Simulation summary

DFT-r2SCAN gives Zr$_{4}$FeCu$_{3}$ intermetallic (space group P4/mmm, tetragonal) a net magnetization of 0.27 Bohr magnetons per atom. DFT-r2SCAN gives the cadmium gallium bismuth oxide Cd$_{2}$GaBiO$_{6}$ (space group R3, rhombohedral) a C33 of 188.3 GPa, a C44 of 61.51 GPa, an isotropic Poisson ratio (VRH) of 0.313, a longitudinal wave velocity of the polycrystalline aggregate of 5.460 km/s, a transverse acoustic velocity v$_{T}$ in polycrystalline form of 2.846 km/s and a Θ$_{D}$ (elastic) of 410.8 K. WC gives the tin copper sulfide Sn$_{2}$Cu$_{5}$S$_{7}$ (space group C2, monoclinic) (-1.2% (100) biaxial strain) a mean atomic volume of 19.2 Å3/atom. In experiments on unstrained Sn2Cu5S7 (C2), the volume is 19.59 Å³/atom (293 K, diffraction). r2SCAN+rVV10 gives Pt$_{5}$SSe$_{8}$Te (space group P3m1, trigonal) a density of states within about 0.4 eV of the Fermi energy of 0.246 states/eV per atom. DFT-r2SCAN gives MgNb2Pt4Zn (space group R-3m) a density of states within about 0.2 eV of the Fermi energy of 0.632 states/eV per atom. MS2 predicts that HfZrMo6N8 (space group Fmmm) has a density of states within about 0.4 eV of the Fermi energy of 0.520 states/eV per atom. DFT-r2SCAN gives PbGe$_{3}$Te$_{4}$ (space group Pm, monoclinic) (remark: doubtful: the cells may differ in a second way, such as a distortion that only some of them made, so their differences needn't come from the stated change) a median photon energy hν for optical transitions of 2.279 eV. PET-OMat-S (machine-learned potential) gives Sr$_{2}$PtZn$_{3}$Ga$_{4}$ intermetallic (space group P$\bar{4}$m2, tetragonal) (remark: without LO-TO splitting) a highest-frequency Γ mode without LO–TO splitting of 190 1/cm. HSE12 gives HfNiAgAl intermetallic (space group F$\bar{4}$3m, cubic) a bulk modulus of 129 GPa. DFT-r2SCAN gives Zn4InPbSi2As8 (space group Amm2) (+1% uniaxial strain along [010]) an a-axis lattice constant of 8.110 angstrom, a b-axis length of 8.219 angstrom, a c lattice constant of 11.32 angstrom, a calculated density of 5.453 g cm⁻³, a mean nearest-neighbour (NN) spacing of 2.426 angstrom and a distance from indium to the closest atom in its first coordination shell of 2.636 angstrom. MGGAC gives Pr$_{2}$O$_{2}$S (space group P$\bar{3}$m1, trigonal) a net magnetization of 0.80 Bohr magnetons per atom. DFT-HSE06 predicts that the calcium cobalt fluoride CaCoF$_{5}$ (space group C2/m, monoclinic) (-1% (001) biaxial strain) has a net magnetization of 0.00 Bohr magnetons per atom. SevenNet-0 (machine-learned potential) gives the sodium copper carbide NaCuC$_{2}$ (space group P4/mmm, tetragonal) a mean atomic volume of 18.2 Å3/atom. DFT-PBEsol predicts that the magnesium cadmium zinc telluride MgCd$_{2}$Zn$_{3}$Te$_{6}$ (space group Cm, monoclinic) (-2.25% (010) biaxial strain, out-of-plane dimension fixed) has a directionally averaged hole effective mass (harmonic mean) of 0.225 m₀, an E$_{strain}$ of 11.07 meV/atom and a mean in-plane stress (negative in compression) of -2.538 GPa. DFT-PBEsol gives the calcium nitride Ca$_{3}$N$_{2}$ (space group C2/m, monoclinic) a mean atomic volume of 16.8 Å3/atom. DFT-r2SCAN gives Al$_{3}$B$_{3}$N$_{3}$SbP$_{2}$ (space group P31m, trigonal) (+1.5% (0001) biaxial strain) a threshold energy for strong absorption (10 per micrometer) of 2.776 eV, a 589 nm reflectivity of 26.33 %, a refractive index n (λ = 589 nm) of 3.106, an optical extinction coefficient at a wavelength of 589 nm of 0.075, a refractive index n (λ = 193 nm) of 2.655 and an optical extinction coefficient at a wavelength of 193 nm of 1.486. DFT-r2SCAN gives Ti$_{2}$Nb$_{5}$ intermetallic (space group C2/m, monoclinic) a density of states within about 0.2 eV of the Fermi energy of 1.435 states/eV per atom. GLLB-SC gives Mg2SnSiAs4 (space group I-4) (-1% biaxial strain in the (100) plane) a directionally averaged hole effective mass (harmonic mean) of 0.302 m₀. TM predicts that the magnesium zinc cadmium selenide Mg$_{4}$Zn$_{3}$CdSe$_{8}$ (space group C2, monoclinic) has an electron effective mass of 0.17 m₀. DFT-r2SCAN gives the strontium cadmium silicide Sr$_{3}$Cd$_{4}$Si$_{2}$ (space group C2/m, monoclinic) a mean atomic volume of 27.6 Å3/atom. TM predicts that MgBeSnPbAs$_{4}$ (space group C2, monoclinic) (C2 site ordering) (remark: doubtful: it includes the strain energy of another functional's geometry) has a ΔE relative to the I$\bar{4}$ configuration of -6.691 meV/atom. DFT-PBEsol gives MgScAlHfO$_{6}$ (space group R3, rhombohedral) (keeping the MgAlGaHfO$_{6}$ lattice) a C33 of 296.2 GPa, a C44 of 99.66 GPa, an isotropic Poisson ratio (VRH) of 0.312, a longitudinal wave velocity of the polycrystalline aggregate of 7.705 km/s, a transverse acoustic velocity v$_{T}$ in polycrystalline form of 4.027 km/s and a Θ$_{D}$ (elastic) of 620.3 K. AM05 predicts that BaSrMg$_{5}$Hg$_{5}$ intermetallic (space group Pmmm, orthorhombic) has a density of states within about 0.4 eV of the Fermi energy of 0.485 states/eV per atom. PET-OMat-S (machine-learned potential) gives YCoAl$_{4}$ intermetallic (space group Cmcm, orthorhombic) (remark: without LO-TO splitting) a highest-frequency Γ mode without LO–TO splitting of 409 1/cm. DFT-HSE06 gives the scandium hafnium phosphide ScHfP (space group P4/nmm, tetragonal) (remark: doubtful: it includes the strain energy of another functional's geometry) a formation enthalpy of -1.04 eV/atom. DFT-HSE06 gives WPd$_{6}$Ga intermetallic (space group P4/mmm, tetragonal) a density of states within about 0.2 eV of the Fermi energy of 0.366 states/eV per atom. DFT-HSE06 gives LiVPtZn intermetallic (space group F$\bar{4}$3m, cubic) (keeping the LiNbPtZn lattice) an isotropic Poisson ratio (VRH) of 0.276, a longitudinal wave velocity of the polycrystalline aggregate of 4.323 km/s, a transverse acoustic velocity v$_{T}$ in polycrystalline form of 2.406 km/s and a Θ$_{D}$ (elastic) of 327.4 K. DFT-r2SCAN predicts that the barium iron oxide Ba$_{2}$FeO$_{5}$ (space group I4mm, tetragonal) (↑↑↓ spin order) (remark: doubtful: the cells may be in different spin or electronic states, so their differences needn't come from the stated change) has a net magnetization of 0.08 Bohr magnetons per atom. DFT-r2SCAN predicts that Mg$_{2}$ScSbO$_{6}$ (space group R3, rhombohedral) has a C33 of 287.0 GPa, a C44 of 104.4 GPa, an isotropic Poisson ratio (VRH) of 0.260, a longitudinal wave velocity of the polycrystalline aggregate of 8.079 km/s, a transverse acoustic velocity v$_{T}$ in polycrystalline form of 4.601 km/s and a Θ$_{D}$ (elastic) of 685.2 K. MACE-MPA-0 (machine-learned potential) gives Fe3Co3Pd2 (space group P4mm) a mean atomic volume of 12.7 Å3/atom. DFT-r2SCAN gives YbSbO$_{4}$ (space group I4$_{1}$/amd, tetragonal) a Θ$_{D}$ (elastic) of 379.1 K. DFT-r2SCAN predicts that half-Heusler ZrIrAs (space group F$\bar{4}$3m, cubic) has an a-axis lattice constant of 6.124 angstrom, a calculated density of 10.37 g cm⁻³ and a mean nearest-neighbour (NN) spacing of 2.652 angstrom.